Calculated properties

r2SCAN+D3(BJ) predicts that hexagonal MgIn2S4 (magnesium indium sulfide) [P63mc] (+1% uniaxial strain along [1-100]) has an a of 3.996 Å, a cell parameter along the c axis of 23.79 Å, a ρ of 3.883 g/cm³, a mean nearest-neighbor separation of 2.476 Å, a minimum first-shell distance around Mg of 2.369 Å and a longest Mg–neighbour distance in the first coordination sphere of 2.602 Å. Experiment gives unstrained MgIn2S4 (spinel, Fd-3m) a density of 4.132 g/cm³ (X-ray density). SCAN+rVV10 gives CoPtCuAl3 [Pmm2] a density of electronic states g(E) within roughly 0.2 eV on either side of the Fermi level of 0.604 states/eV per atom, a spin polarization ratio near the Fermi energy of -46.48 % and a largest atomic spin magnetic moment of 1.849 μ_B. GGA-PBEsol predicts that trigonal Pd2AuCuSn4 [P-3m1] has a lowest zone-center optical phonon frequency (negative if imaginary) of 58.73 1/cm. GGA-PBEsol gives trigonal HfW4Si3C8 [P3m1] (+3% biaxial strain in the (0001) plane) a volume of 12.6 Å³ per atom. BEEF-vdW gives orthorhombic Ca2CoCuO4 [Cmmm] a density of electronic states g(E) within roughly 0.4 eV on either side of the Fermi level of 0.340 states/eV per atom, a spin polarization ratio near the Fermi energy of -42.30 % and a largest atomic spin magnetic moment of 2.357 μ_B. PET-MAD-S 1.6 (machine-learned potential) predicts that tetragonal BeAg2GeS4 [I-42m] (on the lattice of BeAg2SnS4) has a C44 of 30.32 GPa, a polycrystalline Poisson's ratio ν (Hill average) of 0.279, a longitudinal wave speed cL in a polycrystal of 4.490 km/s, a speed of sound (shear waves, polycrystal) of 2.486 km/s and a θD from elastic constants of 298.1 K. PET-OMat-S (machine-learned potential) gives tetragonal Y5CoLi4 [P4/mmm] a lowest zone-center optical phonon frequency (negative if imaginary) of 41.90 1/cm. HSE06+D3 gives monoclinic C4H6N6O3 [C2/c] (at 3 GPa) an a of 12.33 Å, a lattice constant b of 8.832 Å, a cell parameter along the c axis of 6.509 Å, a ρ of 1.950 g/cm³, a mean nearest-neighbor separation of 1.144 Å and a minimum first-shell distance around C of 1.288 Å. Experimentally, C4H6N6O3 (C2/c) has a = 12.844, b = 8.919, c = 6.988 Å (100 K, X-ray diffraction, on the paper's own axes). WC gives Si2CN4 [Aea2] an electron effective mass of 0.93 m_0. mBJ predicts that tetragonal MgSc2SiN4 [I-42m] has an electron effective mass of 1.16 m_0. HSE gives hexagonal YRu3AlBi [P-6m2] a net magnetic moment μ of 0.25 μB per atom. HSE predicts that Pd3S [Cmcm] (+1.5% uniaxial strain along [100]) has a volume of 15.6 Å³ per atom. r2SCAN+D3(BJ) predicts that WV2S2Se4 [P3m1] (spins alternating (11-20) planes) has a density of electronic states g(E) within roughly 0.4 eV on either side of the Fermi level of 0.332 states/eV per atom and a largest atomic spin magnetic moment of 0.489 μ_B. SevenNet-0 (machine-learned potential) gives monoclinic Sc2ZrNiCu2Ga3 [Cm] a K0 of 105 GPa. GGA-PBEsol predicts that rhombohedral Hg3BeSTe3 [R3m] (remark: without LO-TO splitting) has a highest Γ-point phonon frequency of 460 1/cm. HSE gives MnFe2CoNi [Fmm2] (+2% uniaxial strain along [010], other dimensions held) a calculated band gap of 0.00 eV. GGA-PBEsol gives K2FeRuO6 [R3m] (-0.5% uniaxial strain along [0001]) a net magnetic moment μ of 0.13 μB per atom. HSE gives anatase TiO2 [I41/amd] (-1.5% uniaxial strain along [100]) a calculated band gap of 3.80 eV. When unstrained TiO2 (I41/amd) is measured, the optical gap is 3.2 eV (the edge, not the first allowed direct transition, at room temperature, by optical absorption). WC gives Al2GaSb2As [I4mm] a density of electronic states g(E) within roughly 0.2 eV on either side of the Fermi level of 0.503 states/eV per atom. LDA predicts that hexagonal ordered NaSe0.5S0.5 [P63mc] (+0.8% biaxial strain in the (10-10) plane) has a volume of 22.0 Å³ per atom. r²SCAN gives orthorhombic MgGa2SiN4 [Pmm2] a ρ of 4.646 g/cm³, a mean nearest-neighbor separation of 1.825 Å, an a of 3.119 Å, a lattice constant b of 6.444 Å, a cell parameter along the c axis of 4.408 Å and a mean distance between the silicon site and the 4 closest atoms of 1.784 Å. MACE-MPA-0 (machine-learned potential) gives tetragonal CdMnSn [P4/nmm] (remark: not the ground state) a K0 of 50 GPa. r²SCAN predicts that Ba2NiAg3Si2 [P3m1] (at 6 GPa) has a dilatation ΔV/V of -8.431 %. HSE predicts that monoclinic CuAsSe4 [C2/m] (+1.8% shear strain between [100] and [010]) has a density of electronic states g(E) within roughly 0.2 eV on either side of the Fermi level of 0.419 states/eV per atom.